TiVW6 (space group P4/mmm) / HISS+SOC / calculated energy gap: 0.00 eV
GeTiO3 (space group P21/m) / HSE03 / calculated energy gap: 3.19 eV
Hf-Ta-In compound Hf2TaIn (space group P4/mmm) / DFT-PBEsol / calculated energy gap: 0.00 eV
Al5P2SbAs2 (space group C2) / r²SCAN+D4 / calculated energy gap: 1.64 eV
zinc tungsten selenide (ZnWSe4) (space group C2/c), at 1.5 GPa / DFT-HSE06 / calculated energy gap: 0.00 eV
V-Cu compound VCu3 (space group Pm-3m), on the lattice of VIr3 / DFT-HSE06 / calculated energy gap: 0.00 eV
Hf-Zr-Rh compound Hf3ZrRh2 (space group P4/mmm) / DFT-PBEsol / calculated energy gap: 0.00 eV
Hf3GeO8 (space group P-43m) / DFT-PBEsol / calculated energy gap: 4.35 eV
LuAlCl6 (space group C2) / r²SCAN+D3(BJ)-ATM+SOC / calculated energy gap: 5.25 eV
HfTiRuPtSb2 (space group Cc), +2.4% uniaxial strain along [010] / DFT-HSE06 / calculated energy gap: 1.47 eV
iron gold fluoride (FeAuF6) (space group R-3) / PBEsol+SOC / calculated energy gap: 0.32 eV
wolframite-type magnesium tungstate, +2% biaxial strain in the (001) plane / r²SCANh / calculated energy gap: 4.69 eV; vs experiment: unstrained MgWO4 (P2/c): band gap = 4.95 eV (77 K, excitation threshold of thermally stimulated luminescence)